PET-OMAD-S (machine-learned potential) predicts that an Ag-on-In substitution (next to 12 Cu, 3 Hf and 1 In) in HfCu8In3 (Cm, No. 8) (site fraction 1/9) has an energy of substitution of -0.12 eV.
HSEsol predicts that the Ru2GeSi (110) surface (Fm-3m, No. 225) (d_slab = 4.2 Å) has a theoretical electronic band gap of 0.00 eV. In experiments on bulk RuSi0.5Ge0.5 (alloy, P213), the band gap is 0.2 eV (electrical transport).
HSE06 hybrid DFT gives the TaIrO4 (100) surface (C2/m, No. 12) (d_slab = 5.9 Å) a theoretical lowest direct band-gap energy E_dir of 2.770 eV.
r²SCAN+SOC predicts that a B-on-Zn substitution in ZnAlPS (R3m, No. 160) (site fraction 1/16) (remark: doubtful) has an energy of substitution of 3.83 eV.
TPSS predicts that Cu substituting for Pd in HfPtPd2 (P4/mmm) (25% Cu) has an average DOS within approximately ±0.4 eV of the Fermi level of 0.718 states/eV per atom.
HSE06 hybrid DFT predicts that an Ag-on-Cu substitution in V2CuAl (P4/mmm, No. 123) (site fraction 1/8) has an energy of substitution of 0.86 eV.
PET-OMat-S (machine-learned potential) gives a Si-on-Ga substitution in AuGa2Se4 (P-42m, No. 111) (site fraction 1/8) an energy of substitution of 0.15 eV.
N12 predicts that an Ir-on-Si substitution in reidite (ZrSiO4) (12.5% Ir-doped) has a total magnetic moment per cell of 0.999 Bohr magnetons and a maximum site-projected spin moment of 0.589 Bohr magnetons.
r2SCAN meta-GGA predicts that the (11-20) surface of Co4Cu3 (R-3m) (3.7 Å film) has an average DOS within approximately ±0.2 eV of the Fermi level of 0.607 states/eV per atom, a spin polarization near EF of -42.77 % and a maximum site-projected spin moment of 2.088 Bohr magnetons.
SCAN+rVV10 predicts that Cr substituting for Ag (site 1 of 2) in Ag3PS4 (Pmn21) (1 in 12) (remark: doubtful: it includes the strain energy of another functional's geometry) has an energy of substitution of 0.04 eV.
rVV10 predicts that a two-dimensional crystal of InGaSeTe (P63mc, No. 186) (1 ML) has a theoretical lowest direct band-gap energy E_dir of 1.452 eV.
EAM (force field) gives Ti2TaMo6 (C2/m, No. 12) an incompressibility of 209 GPa.
DFT (PBEsol) gives the Fe3C-type Pt3Si (100) surface (d_slab = 5.5 Å) an average DOS within approximately ±0.2 eV of the Fermi level of 0.672 states/eV per atom.
r2SCAN meta-GGA gives a neutral In vacancy in In3Ga4As7 (R3, No. 146) (supercell size: 28 atoms) a mean outward NN displacement Δr around the defect of -0.282 Å and a largest displacement of a host atom of 0.313 Å.
HSE06 hybrid DFT predicts that the (11-20) surface of HfZrC (P3m1) (4.9 Å film) has an average DOS within approximately ±0.2 eV of the Fermi level of 0.511 states/eV per atom.
DFT-LDA gives a two-dimensional crystal of Sb2SeTe2 (C2/m, No. 12) (2-layer stack) (remark: doubtful: the gap is so narrow that the bands may be inverted) a conduction-band effective mass of 0.10 m₀.